tetragonal Sr<sub>2</sub>NbZrO<sub>6</sub> [#123], at p = 2 GPa; PET-MAD-S 1.6 (machine-learned potential); V/N 14 A^3/atom
monoclinic TaMoSe<sub>4</sub> [#8], biaxially strained by -2% in the (100) plane; PBE+D3(BJ); mean density of states in a window of roughly ±0.2 eV centred on E<sub>F</sub> 0.568 states/eV per atom; energy relative to the unstrained structure 11.55 meV per atom; mean in-plane normal stress in the tension-positive convention -4.540 GPa
rhombohedral ZrNbN<sub>2</sub> [#166]; DFT (PBE); mean density of states in a window of roughly ±0.4 eV centred on E<sub>F</sub> 0.397 states/eV per atom; ΔE relative to the P3m1 configuration -10.69 meV per atom
Ti4CN3 [P4/mmm], +2% uniaxial strain along [001]; DFT (PBE); mean density of states in a window of roughly ±0.2 eV centred on E<sub>F</sub> 0.403 states/eV per atom; energy relative to the unstrained structure 5.676 meV per atom; uniaxial normal stress (compression negative) 9.142 GPa
AlB4N5 [R3m]; DFT (PBEsol); conduction-band effective mass 0.50 m_0
hexagonal Na<sub>3</sub>Cl<sub>2</sub>Br [#187]; SevenNet-0 (machine-learned potential); elastic tensor component C<sub>44</sub> 5.97 GPa
TiMo [Cmmm], +3.6% shear strain between [100] and [010]; AM05; lowest ω<sub>opt</sub>(Γ) (< 0 if imaginary) 176.6 cm-1
2H-germanium, under uniaxial strain of +1% in the [11-20] direction, other dimensions fixed; Tersoff (force field) (remark: without LO-TO splitting); highest-frequency Γ mode without LO–TO splitting 327 cm-1 [experiment: unstrained Ge (4-layer polytype, P63/mmc): highest zone-centre phonon 299 cm⁻¹ (powder, Raman)]
monoclinic Sn<sub>2</sub>C<sub>3</sub>Si<sub>3</sub> [#8]; PET-OMat-S (machine-learned potential); B<sub>0</sub> 117 GPa
rhombohedral Al<sub>4</sub>Hf<sub>3</sub>C<sub>6</sub> [#166], biaxially strained by -1.5% in the (0001) plane; DFT (PBEsol); V/N 12 A^3/atom
rhombohedral ordered Mg<sub>0.5</sub>Cd<sub>0.5</sub>Te [#160], biaxially strained by -1% in the (0001) plane; DFT (PBE); conduction-band effective mass 0.12 m_0
orthorhombic CuIrAl [#47]; PET-OMat-S (machine-learned potential); V/N 17 A^3/atom
orthorhombic Ti<sub>3</sub>TaAl<sub>8</sub> [#44], biaxially strained by +2% in the (010) plane; DFT (PBEsol); V/N 16 A^3/atom
rhombohedral BST 50/50 [#160], biaxially strained by -0.8% in the (0001) plane; MACE-MPA-0 (machine-learned potential); V/N 13 A^3/atom
tetragonal NiCu<sub>2</sub>Hg [#123]; PET-OMat-S (machine-learned potential); elastic tensor component C<sub>44</sub> 57.22 GPa; Poisson's ratio (Hill) 0.350; v<sub>L</sub> (polycrystal) 4.067 km/s; polycrystalline shear wave velocity 1.952 km/s; Debye temperature from elastic constants 272.5 K
SnSi2GeS8 [P2]; MACE-MPA-0 (machine-learned potential) (remark: doubtful: it relaxed to a cell whose proportions differ from the given one's by over 8%); E<sub>form</sub> -0.5 eV atom⁻¹
tetragonal Sr<sub>2</sub>FeSi<sub>2</sub>O<sub>7</sub> [#113]; PBE+U; largest atomic spin magnetic moment 3.720 Bohr magnetons
3R-copper indium oxide, biaxially strained by +0.75% in the (0001) plane; DFT (PBE) (remark: without LO-TO splitting); highest-frequency Γ mode without LO–TO splitting 623 cm-1 [experiment: unstrained CuInO2 (3-layer polytype, R-3m): highest zone-centre phonon 678 cm⁻¹ (powder, Raman)]
tetragonal Sr<sub>2</sub>ZrSnO<sub>6</sub> [#123]; DFT (PBEsol); calculated density 5.813 g/cc; average nearest-neighbor distance ⟨d<sub>NN</sub>⟩ 2.205 angstrom; length of lattice vector a 4.107 angstrom; unit cell dimension c 8.148 angstrom; mean distance between the zirconium site and the 6 closest atoms 2.055 angstrom
orthorhombic GaB<sub>3</sub>As<sub>3</sub>Sb [#25]; DFT (PBEsol); calculated density 5.557 g/cc; average nearest-neighbor distance ⟨d<sub>NN</sub>⟩ 2.173 angstrom; length of lattice vector a 3.590 angstrom; unit cell dimension b 3.597 angstrom; unit cell dimension c 10.38 angstrom; mean distance between the boron site and the 4 closest atoms 2.168 angstrom
rhombohedral GeSc<sub>2</sub>Se<sub>2</sub>Te<sub>2</sub> [#160], biaxially strained by +2% in the (0001) plane; rVV10; length of lattice vector a 4.071 angstrom; unit cell dimension c 40.81 angstrom; calculated density 4.896 g/cc; average nearest-neighbor distance ⟨d<sub>NN</sub>⟩ 2.795 angstrom; shortest Ge nearest-neighbour distance 2.799 angstrom; maximum distance from Ge to its first-shell neighbors 2.799 angstrom
cubic rubidium magnesium trifluoride [#221]; CHGNet 0.3.0 (machine-learned potential); V/N 14 A^3/atom
rhombohedral Re<sub>4</sub>As<sub>6</sub>S<sub>3</sub> [#160], uniaxial strain ε = +2% along [11-20]; DFT (PBEsol); energy relative to the unstrained structure 3.384 meV per atom; uniaxial normal stress (compression negative) 3.009 GPa
orthorhombic PdAuAg<sub>2</sub> [#25], biaxially strained by -2% in the (001) plane; r2SCAN+rVV10; computed electronic band gap 0.0 eV
Sr2OI2 [Ibam], +0.5% biaxial strain in the (100) plane; DFT (PBE); maximum distance from Sr to its first-shell neighbors 2.399 angstrom; strain perpendicular to the (100) plane -0.880 %
WCrO<sub>6</sub>, atomically thin sheet; hybrid DFT (HSE06) (remark: doubtful); ionisation energy 10.2 eV
rhombohedral PdAu [#166], ε<sub>biax</sub> = +1% in the (0001) plane, all other strains zero; vdW-DF-cx; mean density of states in a window of roughly ±0.2 eV centred on E<sub>F</sub> 0.619 states/eV per atom; average electron speed at the Fermi level 5.178 10⁵ m/s; energy relative to the unstrained structure 3.740 meV per atom; mean in-plane normal stress in the tension-positive convention 3.667 GPa
rhombohedral BaAl<sub>2</sub>ZrO<sub>6</sub> [#155]; DFT (LDA) (remark: doubtful: it includes the strain energy of another functional's geometry); E<sub>form</sub> -3.2 eV atom⁻¹
monoclinic PbGe<sub>3</sub>SSe<sub>3</sub> [#6]; DFT (LDA); direction-averaged hole mass m<sub>h</sub> (harmonic mean) 0.392 m_0
tetragonal Ca<sub>2</sub>AuGaO<sub>4</sub> [#123]; DFT (LDA) (remark: doubtful: it includes the strain energy of another functional's geometry); E<sub>form</sub> -1.9 eV atom⁻¹
CsCl-type ruthenium monoaluminide; DFT (PBE); V/N 14 A^3/atom [experiment: volume 13.39 Å³/atom (diffraction)]
trigonal CaCdZnS<sub>3</sub> [#156], biaxially strained by -2% in the (0001) plane; DFT (PBE) (remark: without LO-TO splitting); highest-frequency Γ mode without LO–TO splitting 337 cm-1